DFT results

PET-OMat-S (machine-learned potential) predicts that the (0 0 1) surface plane of cubic GeSb (Fm-3m) (t_film = 5.7 Å) has a γ_surf of 0.2 J/m².
DFT (LDA) predicts that the (110) surface of LaMgSi (I41md) (4.6 Å film) has a work function Φ of 3.5 eV.
revPBE+D3 predicts that V(As)^{0} (site 2 of 5) in monoclinic Ga3In2As5 (Cm) (relative to the pure elements, supercell of 30 atoms) (remark: doubtful: it includes the strain energy of another functional's geometry) has a ΔE_f of 1.9 eV.
DFT (PBEsol) predicts that trigonal W2Mo4C3Si3 (P321) has a cell volume per atom of 12 Å³ per atom.
revTPSS gives a freestanding sheet of trigonal ScGe2SbS5 (P3m1) (1-layer) (remark: doubtful) a conduction band minimum below the vacuum level of 4.3 eV.
DFT (r2SCAN) gives the (1 1 0) surface plane of beta-Mg2Si (t_film = 9.0 Å) a VBM depth below vacuum of 4.0 eV.
hybrid DFT (HSE06) gives V(Al)^{0} (site 2 of 2) in trigonal Al2InSc3N6 (P3m1) (48-atom host supercell) (remark: doubtful: the moment doesn't fit the electron count, so bands are partly filled on this k-mesh) a calculated widest DOS gap near the Fermi level E_F of 0.384 eV, a calculated E_gap (HOMO-LUMO) of 0.000 eV, a M_tot per cell of 2.5 Bohr magnetons and a maximum site-projected spin moment of 0.487 Bohr magnetons.
DFT (PBEsol) gives the (1 1 0) surface plane of tetragonal MoAs (I41md) (t_film = 5.9 Å) an electronic DOS in a window of about ±0.2 eV centered on the Fermi energy of 0.730 states/eV per atom.
DFT (r2SCAN) gives the (1 0 0) surface plane of tetragonal CdRh2La2 (P4/mbm) (t_film = 11.4 Å) (remark: doubtful: it includes the strain energy of another functional's geometry) a γ_surf of 1.0 J/m².
MACE-MPA-0 (machine-learned potential) predicts that rhombohedral ZrHfCd2O6 (R3) has a K_0 of 164 GPa.
DFT (LDA) gives V(Al)^{0} in normal spinel Al2MgO4 (28-atom host supercell) an average nearest-neighbor outward relaxation at the defect site of 0.196 angstrom and a max. displacement of host atoms of 0.221 angstrom.
DFT (PBEsol) gives the (0 1 0) surface plane of orthorhombic Nb2GeS (Imm2) (t_film = 6.9 Å) an average nearest-neighbor distance of 2.508 angstrom, a film thickness t from the outermost nuclear positions of 5.702 angstrom and a minimum nearest-neighbour distance of 2.460 angstrom.
Experimentally, bulk HfO2 (P21/c) has a band gap of 5.9 eV. DFT (PBEsol) predicts that the (0 0 1) surface plane of baddeleyite-type HfO2 (t_film = 5.2 Å) has a calculated band gap of 4.3 eV.
Experimentally, Al (Fm-3m) has a mean surface energy of 0.98 J/m². RPBE+D3 predicts that the (1 1 1) surface plane of Al (t_film = 13.8 Å) has a γ_surf of 1.1 J/m².
MACE-MPA-0 (machine-learned potential) gives K2Pb2Si2O7 (P-3) a wavenumber of the lowest-lying optical phonon at the Brillouin zone centre (negative if imaginary) of 42.50 1/cm.
PET-OMAD-S (machine-learned potential) predicts that WMoC (P3m1) has a cell volume per atom of 12 Å³ per atom.